γ-germanium nitride in Fd-3m; HSE06@PBE; calculated bandgap 3.06 eV
spinel CdAl2S4 in Fd-3m; PBEsol+D3(BJ); calculated bandgap 2.33 eV; vs measured: CdAl2S4 (tetragonal, I-4): band gap = 4.2 eV (approximate)
BaSnO<sub>3</sub> (barium stannate) in Imma, under uniaxial strain of +1.6% in the [001] direction; DFT-PBEsol; calculated bandgap 0.86 eV; vs measured: unstrained BaSnO3 (perovskite, Pm-3m): band gap = 3.1 eV
N<sub>3</sub>Nb<sub>2</sub>Ta in Cm; PBE0+D3(BJ); calculated bandgap 1.31 eV
GeO<sub>8</sub>Si<sub>2</sub>Zr in I-4, (001) in-plane biaxial strain of +1.5%; AM05; calculated bandgap 2.10 eV
zinc-blende aluminum arsenide, +2.25% biaxial strain in (001), no Poisson relaxation; DFT (LDA); calculated bandgap 1.46 eV; vs measured: unstrained AlAs (F-43m): band gap = 2.16 eV (approximate)
cubic perovskite strontium titanate, (001) in-plane biaxial strain of +0.5%; r²SCANh; calculated bandgap 2.91 eV; vs measured: unstrained SrTiO3 (cubic perovskite, Pm-3m): band gap = 3.2 eV
AlInN<sub>3</sub>Sc in P2<sub>1</sub>, lattice fixed to that of InGaAlN<sub>3</sub>; DFT-HSE06; calculated bandgap 4.07 eV
InP<sub>3</sub>O<sub>9</sub> (indium metaphosphate) in Cc, -1.5% biaxial strain in (001), no Poisson relaxation; DFT-PBE; calculated bandgap 4.53 eV; vs measured: unstrained InP3O9 (phase not stated): band gap = 5.6 eV
LiO (lithium peroxide) in P4<sub>2</sub>/mmc, lattice fixed to that of AgO; DFT-PBE; calculated bandgap 0.00 eV; vs measured: unstrained LiO (P63/mmc): optical gap = 3.0 eV (powder, 295 K, UV/Vis diffuse reflectance)
Sb3AsSe3 in R3m; GW (G₀W₀@PBE); calculated bandgap 1.32 eV
BiK<sub>2</sub>NbO<sub>6</sub> in Fm-3m, external pressure of 2 GPa; DFT-PBE; calculated bandgap 0.36 eV
LaYAl2O6 in I-42m, at 16 GPa; HSE06@PBE; calculated bandgap 5.49 eV
MoNbSi<sub>6</sub>Ti in P2, (001) in-plane biaxial strain of +1.5%; DFT-r2SCAN; calculated bandgap 0.00 eV
S (sulfur) in P3<sub>1</sub>21; DFT-PBE; calculated bandgap 2.56 eV; vs measured: S (orthorhombic, Fddd): band gap = 2.6 eV
rhodochrosite (MnCO3) in R-3c, spins alternating (10-10) planes; PBE+U; calculated bandgap 3.64 eV
AsCl<sub>3</sub>Sr<sub>3</sub> in Pm-3m, lattice fixed to that of Sr<sub>3</sub>PCl<sub>3</sub>; HSE03; calculated bandgap 2.03 eV
Hg<sub>2</sub>Te<sub>3</sub>Zn in C2, (100) in-plane biaxial strain of +2%; PBE0@PBE; calculated bandgap 1.46 eV
ordered Ga<sub>0.5</sub>Al<sub>0.5</sub>N in Cm; HSE06@PBE; calculated bandgap 4.03 eV
Ag<sub>3</sub>Cu<sub>3</sub>SbSn in Pmm2, (001) in-plane biaxial strain of +2%; DFT-PBE; calculated bandgap 0.00 eV
ZnTe (zinc telluride) in F-43m; HSE06@PBE; calculated bandgap 2.08 eV; vs measured: band gap = 2.3 eV (300 K)
CdMgO<sub>3</sub>Zn in Cm, under uniaxial strain of +3% in the [001] direction; DFT-PBEsol; calculated bandgap 0.76 eV
ordered Zr<sub>0.5</sub>Ti<sub>0.5</sub>O<sub>2</sub> in P-4m2; DFT-HSE06; calculated bandgap 3.93 eV; vs measured: Zr0.5Ti0.5O2 (alloy, Pbcn): band gap = 3.65 eV (diffuse reflectance at room temperature)
ordered Hf<sub>0.75</sub>Zr<sub>0.25</sub>O<sub>2</sub> in Pmm2, (001) in-plane biaxial strain of +0.8%; DFT-PBE; calculated bandgap 4.27 eV
BiLaOS<sub>2</sub> in P4/nmm, under uniaxial strain of +1.5% in the [110] direction; HSE06@PBE; calculated bandgap 1.28 eV; vs measured: unstrained BiLaOS2 (layered BiS2-type, P4/nmm): band gap = 1.1 eV (ceramic, 300 K, ultraviolet photoemission)
ordered Mg<sub>0.5</sub>Zn<sub>0.5</sub>O in P4/mmm, (001) in-plane biaxial strain of -1.5%; LDA+U; calculated bandgap 2.42 eV; vs measured: Mg0.5Zn0.5O (alloy, P63mc): band gap = 4.5 eV (film)
Se<sub>5</sub>Te in C2, 33% unlike-species pairs, C2 ordering; HSEsol; calculated bandgap 0.69 eV
Nb<sub>3</sub>S<sub>4</sub>Se<sub>2</sub>, 2D slab; GFN1-xTB (tight binding); calculated bandgap 0.00 eV
In2Ga5P7 in R3m, +1.5% biaxial strain in the (0001) plane; DFT (LDA); calculated bandgap 0.46 eV
HfO<sub>8</sub>Sn<sub>3</sub> in I-42m, external pressure of 10 GPa; HSE06@PBE; calculated bandgap 3.72 eV
GeSe, sheet, -1.5% biaxial strain in its plane; DFT-PBEsol; calculated bandgap 0.58 eV
MgSeTe<sub>2</sub>Zn<sub>2</sub> in Imm2; DFT-PBEsol; calculated bandgap 1.16 eV